Calculated properties

B1 barium monoselenide | DFT (r2SCAN) | bulk modulus 39 GPa [expt.: bulk modulus 41.5 GPa]
Ba$_{2}$GdInTe$_{5}$ (Cmc2$_{1}$) | PBE+D3 | formation energy -1.3 eV per atom
B1 niobium(IV) carbide | DFT-LDA | elastic constant C33 749 GPa | elastic constant C44 181 GPa | elastic constant C66 181 GPa [expt.: C44 150 GPa (rock salt, single crystal)]
ZnCr$_{2}$O$_{4}$ (zinc chromite) (Fd$\bar{3}$m) | r2SCAN+D3 (remark: with HSE06's ε∞) | highest phonon at Γ with LO-TO splitting 723 cm⁻¹
GdCd$_{4}$O(BO$_{3}$)$_{3}$ (Cm) | DFT (PBE) | formation energy -2.0 eV per atom
Na$_{2}$Ti$_{2}$As$_{2}$O (I4/mmm) | r2SCAN+D3 | lattice constant a 4.045 Å | lattice constant c 15.002 Å [expt.: a = 4.079, c = 15.316 Å (anti-K2NiF4 type, 280 K, powder neutron diffraction)]
BaMnF$_{4}$ (barium manganese tetrafluoride) (Cmc2$_{1}$) | vdW-DF2 | volume 17 Å³ per atom [expt.: volume 15.93 Å³/atom (245 K, diffraction)]
Lu (lutecium) (P6$_{3}$/mmc) | MS2 | elastic constant C33 103 GPa | elastic constant C44 33.5 GPa | elastic constant C66 33.8 GPa [expt.: C33 80.86 GPa (hcp, single crystal, 300 K), C44 26.79 GPa (hcp, single crystal, 300 K), C66 28.03 GPa (hcp, single crystal, 198 K)]